Calculated properties

## cubic perovskite europium titanate
r²SCAN+D4 results
elastic stiffness coefficient c33: 371 GPa
elastic stiffness coefficient c44: 108 GPa
elastic stiffness coefficient c66: 108 GPa
experimental value: C44 = 116.3 GPa (cubic perovskite, single crystal, 288 K, resonant ultrasound spectroscopy)

## beta-palladium hydride
LAK results
elastic stiffness coefficient c33: 168 GPa
elastic stiffness coefficient c44: 62.6 GPa
elastic stiffness coefficient c66: 62.6 GPa

## RuO2 (Pa-3)
BEEF-vdW results
elastic stiffness coefficient c33: 438 GPa
elastic stiffness coefficient c44: 152 GPa
elastic stiffness coefficient c66: 152 GPa
experimental value: C44 = 144 GPa (cubic Pa-3, Brillouin scattering)

## CsMnBr3 (cesium manganese bromide) (P63/mmc)
HSE06+D3 results
elastic stiffness coefficient c33: 44.1 GPa
elastic stiffness coefficient c44: 3.3 GPa
elastic stiffness coefficient c66: 10.8 GPa
experimental value: C33 = 39.3 GPa (single crystal, 298 K, ultrasonic phase comparison), C44 = 2.9 GPa (single crystal, 298 K, ultrasonic phase comparison)